We ran DFT (PBE) on wurtzite CdS and found that its shear modulus (Hill average) is 17.06 GPa, its Young's modulus (Hill average) is 46.23 GPa, its elastic constant C11 is 77.38 GPa, its elastic constant C12 is 44.10 GPa and its elastic constant C13 is 37.61 GPa. As measured, it has a shear modulus of 15 GPa (hexagonal, polycrystal, 293 K), a Young's modulus of 45 GPa, a C11 of 90.7 GPa, a C12 of 52.12 GPa (quoted from Bolef et al.) and a C13 of 46.2 GPa (hexagonal, single crystal, constant electric field).